## ordered Ga0.5Al0.5As [P3m1], (0001) in-plane biaxial strain of +0.5%
GFN1-xTB (tight binding) results
V/N: 23.0 Å^3/atom

## Li3Tl [Fm-3m], P = 3 GPa
DFT-LDA results
V/N: 15.4 Å^3/atom
experiment: Li3Tl (Fm-3m) at ambient pressure: volume 18.55 Å³/atom (diffraction)